DFT results

chalcopyrite AgAlS2 (I-42d) by DD-RSH-CAM => computed minimum direct band gap 3.696 eV [measured: band gap 3.13 eV (single crystal, room-temperature gap)]
ordered Ge$_{0.875}$Si$_{0.125}$ (Cm), shear strain of +2.25% between the [100] and [010] directions by HISS+SOC => computed minimum direct band gap 1.116 eV, ΔE vs. the undeformed cell 1.876 meV atom⁻¹, shear stress 1.210 GPa
RhNa$_{2}$CsCl$_{6}$ (R$\bar{3}$), 2 GPa by LDA => computed minimum direct band gap 1.871 eV
BaSrMgB2S6 (Cm), -1% biaxial strain in the (100) plane by r²SCANh => computed minimum direct band gap 2.673 eV
BiVO$_{5}$ (C2/c) by DD-r²SCANH => computed minimum direct band gap 3.042 eV
Sr2TeI2 (P-3m1) by r²SCAN+D3(BJ) => computed minimum direct band gap 3.642 eV
B5P2AsBi2 (C2) by GW (G0W0 from r²SCAN) => computed minimum direct band gap 2.100 eV
AlGaMgSe$_{2}$Te$_{2}$ (C2) by vdW-DF => computed minimum direct band gap 1.406 eV